We ran DFT (r2SCAN) on L12 NbCo3 (Pm-3m) (-1.6% uniaxial strain along [001]) and found that its V/N is 11.6 Å³/atom.

When trigonal Cu2ThSb2 (P-3m1) is calculated with DFT (r2SCAN), the V/N is 23.6 Å³/atom.

When MgLa2ZrO6 (R-3) (+1.5% biaxial strain in the (0001) plane) is calculated with r²SCAN+rVV10, the V/N is 13.3 Å³/atom.

We ran MACE-MPA-0 (machine-learned potential) on tetragonal strontium iron niobate (I4/m) (remark: not the ground state) and found that its V/N is 13.1 Å³/atom.

Experiment gives unstrained SnAu (P63/mmc) a volume of 22.35 Å³/atom (diffraction). We ran LAK on δ-SnAu ((0001) biaxial strain, ε = +2%) and found that its V/N is 25.8 Å³/atom.

When TaNb10 (C2/m) is calculated with GFN1-xTB (tight binding), the V/N is 18.8 Å³/atom.

We ran DFT (PBEsol) on triclinic Rh2FeSe4 (P-1) and found that its V/N is 17.0 Å³/atom.

When Zr5Ta (P-62m) is calculated with EAM (force field), the V/N is 22.4 Å³/atom.

When Zr3TiSb2As2 (P-3m1) (P3m1 order with 5% unlike pairs) is calculated with DFT (PBEsol), the V/N is 20.9 Å³/atom.

We ran DFT (r2SCAN) on MgNi2Te3 (P6322) and found that its V/N is 20.9 Å³/atom.

We ran EAM (force field) on Al3Cu4 (I4/mmm) (-0.5% uniaxial strain along [001]) and found that its V/N is 13.6 Å³/atom.

Experimentally, C26H12Cl4GaS14 (P21/m) has a volume of 15.65 Å³/atom (296 K, diffraction). We ran r²SCAN+D3(BJ) on monoclinic C26H12Cl4GaS14 (P2_1/m) and found that its V/N is 15.3 Å³/atom.